Q: What does GGA-PBE give for MgZnO₂ (space group P-4m2, #115)?
A: The E_f is -2.04 eV per atom.

Q: What does r2SCAN meta-GGA give for Sn₂Pb₃Si₃ (space group Cm, #8)?
A: The average distance from the Pb site to its 4 nearest neighbors is 2.822 Å.

Task: estimate the rSCAN result for ScInAlN₃ (space group Imm2, #44).
Answer: cell volume per atom 10.8 Å³ per atom

Q: What does GGA-PBE give for rhombohedral BaTiO3 (space group R3m) (+1.6% biaxial strain in the (10-10) plane, other dimensions held)?
A: The directionally averaged hole effective mass (harmonic mean) is 1.504 m0, the energy relative to the unstrained structure is 4.224 meV/atom and the mean in-plane stress (negative in compression) is 3.275 GPa.

Q: What does GGA-PBEsol give for InBNSb (space group P3m1)?
A: The E_f is 0.13 eV per atom.

Task: estimate the GGA-PBEsol result for HfTiO₄ (space group C2/m, #12) (biaxial ε∥ = -1.6%, (001) plane) (remark: doubtful).
Answer: directionally averaged hole effective mass (harmonic mean) 1.826 m0 and energy relative to the unstrained structure 6.055 meV/atom

Q: What does SevenNet-l3i5+D3(BJ) (machine-learned potential) give for sinoite (Si₂N₂O)?
A: The cell volume per atom is 11.9 Å³ per atom.
Measurements on it find a volume of 11.76 Å³/atom (diffraction).

Q: What does WC give for CdZn₃S₄ (space group P3m1, #156)?
A: The calculated band-gap energy is 1.37 eV.
Measurements on Cd0.25Zn0.75S (alloy, P63mc) find a band gap of 3.2 eV (film, optical absorption).

Task: estimate the GGA-PBEsol result for Zr₂Ti₂NbN₅ (space group C2/m, #12) (biaxial ε∥ = -2%, (001) plane).
Answer: electronic density of states near the Fermi level (within about 0.2 eV) 0.374 states/eV per atom, energy relative to the unstrained structure 15.40 meV/atom and mean in-plane stress (negative in compression) -11.84 GPa

Task: estimate the r²SCAN+rVV10 result for PtCo7Ge7Si (space group Cm) (-2% biaxial strain in the (010) plane).
Answer: energy relative to the unstrained structure 7.301 meV/atom and mean in-plane stress (negative in compression) -3.996 GPa

Q: What does GGA-PBE give for HfTaNbC₃ (space group P3m1, #156)?
A: The electronic density of states near the Fermi level (within about 0.4 eV) is 0.287 states/eV per atom.

Q: What does optB88-vdW give for a freestanding sheet of GeS?
A: The electron affinity is 3.50 eV.